Computed values

Crystal & Space group & System & Functional & Remark & Result & measured \\
\hline
PtBaSi3(100) & I4mm & 8.8 Å thick film & WC & doubtful: it includes the strain energy of another functional's geometry & surface energy σ 1.04 J m-2 & - \\
Al6P4SbAs(010) & Cm & 17.9 Å thick film & GGA-PBEsol & - & average nearest-neighbor distance 2.386 angstrom; slab thickness between the outermost nuclei 16.35 angstrom; minimum distance between any two atoms 2.329 angstrom & - \\
Fe2CoPt & Immm & (010) surface, 4.3 Å film & r²SCAN & - & density of states within about 0.2 eV of the Fermi energy 0.753 states/eV per atom; spin polarisation in the vicinity of the Fermi level -67.24 %; largest single-site spin moment (m_max) 3.228 μB & - \\
InAs & - & (110) thin film, ~9 Å thick, outermost As replaced by Sb & PBE+D3(BJ) & - & E_vac − E_VBM 4.42 eV & - \\
TiHf3N4 & Pm-3m & O-for-N substitution (next to 4 Hf and 2 Ti), site fraction 1/16 & optB88-vdW & - & density of states within about 0.4 eV of the Fermi energy 0.374 states/eV per atom & - \\
Ni4Pd2PtFe & P4mm & Al-for-Pt substitution, site fraction 1/4 & r²SCAN & - & cell parameter a 3.723 angstrom; cell length c 7.184 angstrom; mean dopant-site bond length (CN = 12) 2.609 angstrom; atomic volume change ΔΩ/Ω_0 -0.747 % & - \\
InAlAsP & Cm & - & r²SCAN & - & ΔE_f -0.51 eV atom⁻¹ & - \\
In2YGdO6 & Cm & - & GGA-PBE & - & density ρ 6.439 g/cm^3; average nearest-neighbor distance 2.166 angstrom; cell parameter a 12.35 angstrom; unit-cell parameter b 3.420 angstrom; cell length c 7.252 angstrom; conventional unit cell angle β 105.6 ° & - \\
Ni5CoPt2 & Immm & - & GGA-PBEsol & - & mean Co–neighbor distance (12 nearest neighbors) 2.554 angstrom & - \\
Al5Cu3Ru2(110) & C2/m & 11.9 Å thick film & r²SCAN & - & work function Φ 4.56 eV & - \\
Ge3Si7 & Cm & Ga-for-Ge substitution (site 1 of 3), site fraction 1/9 & PET-OMat-S (machine-learned potential) & - & substitution energy E_sub 0.35 eV & - \\
GaAlAsSb & P3m1 & (11-20) surface, 4.2 Å film & r²SCAN & - & surface energy σ 0.51 J m-2 & - \\
MoTiN(110) & I4_1md & 7.4 Å thick film & GGA-PBEsol & - & density of states within about 0.2 eV of the Fermi energy 0.827 states/eV per atom & - \\
GaInNAs(11-20) & P3m1 & 7.6 Å thick film & GGA-PBE & - & E_vac − E_VBM 5.08 eV & - \\
Al4As3PO16 & I-4 & - & GGA-PBEsol & - & ΔE_f -2.12 eV atom⁻¹ & - \\
Zn7MgO8 & Amm2 & Al-for-Zn substitution (site 3 of 4), site fraction 1/14 & MACE-MPA-0+D3(BJ) (machine-learned potential) & - & substitution energy E_sub -3.13 eV & - \\
orthorhombic ZnGeN2 & Pna21 & (100) surface, 13.6 Å film & HSE06@PBE & - & computed lowest direct bandgap 2.417 eV & bulk ZnGeN2 (Pna21): band gap = 3.2 eV (powder, diffuse reflectance at room temperature) \\
Ge2SeTe & Pmc2_1 & two-dimensional (2D) nanosheet, 2 monolayers & HSE06@PBE & doubtful: the cells may differ in a second way, such as a distortion that only some of them made, so their differences needn't come from the stated change & computed bandgap energy 0.85 eV & - \\
TiWO4 & Pmn2_1 & - & r²SCAN & - & density of states within about 0.4 eV of the Fermi energy 0.407 states/eV per atom & - \\
TiMoSi2 & P-6m2 & (010) surface, 4.4 Å film & DFT-LDA & - & density of states within about 0.2 eV of the Fermi energy 0.900 states/eV per atom & - \\
SnSiO4 & Cmmm & Zr-for-Sn substitution, in-plane biaxial strain of +2%, (001)-oriented ({001} in the tetragonal setting), 1 of 4 sites doped & HSE06@PBE & - & computed max. energy gap near E_F 4.076 eV; computed occupied-unoccupied gap 4.076 eV & - \\
GaAl3O6 & Cm & neutral O vacancy (site 6 of 6), 30-atom supercell, elemental reference states & r²SCAN & doubtful: it includes the strain energy of another functional's geometry & energy of formation 7.06 eV & - \\
Al8P3As5 & Cm & S-for-As substitution (site 3 of 5), site fraction 1/10 & GGA-PBE & doubtful & net spin magnetisation per cell 0.277 μB; largest single-site spin moment (m_max) 0.007 μB & - \\
WC-type NbN(11-20) & P-6m2 & 10.2 Å thick film & DFT-LDA & - & surface energy σ 3.39 J m-2 & - \\
zinc-blende InP & F-43m & neutral P vacancy, simulation box of 32 atoms & HSE & - & computed occupied-unoccupied gap 0.000 eV & - \\
GaNO4(100) & I-4 & 6.8 Å thick film & GGA-PBEsol & - & surface energy σ -0.34 J m-2 & - \\
TiHfS2Se2 & P-3m1 & Sn-for-Hf substitution, site fraction 1/4 & PBE+D3(BJ) & doubtful: the average over energy may be far from the value at the Fermi level itself, and can even change the other way & density of states within about 0.4 eV of the Fermi energy 0.266 states/eV per atom & - \\
SnTa3 & Pm-3n & Hf-for-Ta substitution, x_Hf = 4.17% & GGA-PBEsol & doubtful: the average over energy may be far from the value at the Fermi level itself, and can even change the other way & density of states within about 0.4 eV of the Fermi energy 0.940 states/eV per atom & - \\
InScY2N4 & C2/m & - & GGA-PBEsol & - & electron effective mass 0.33 m_0 & - \\
LiKTe & P4/nmm & Cd-for-Li substitution, (001)-oriented, in-plane biaxial strain of +1.5%, 1 of 8 sites doped & GGA-PBEsol & - & computed max. energy gap near E_F 1.589 eV; computed occupied-unoccupied gap 0.000 eV & - \\
HfO2 & Pca21 & (100) surface, 5.3 Å film & GGA-PBE & - & surface energy σ 1.10 J m-2 & - \\
NbTaC2 & P-6m2 & - & GGA-PBEsol & - & density of states within about 0.2 eV of the Fermi energy 0.414 states/eV per atom; average Fermi velocity 6.418 10⁵ m/s & - \\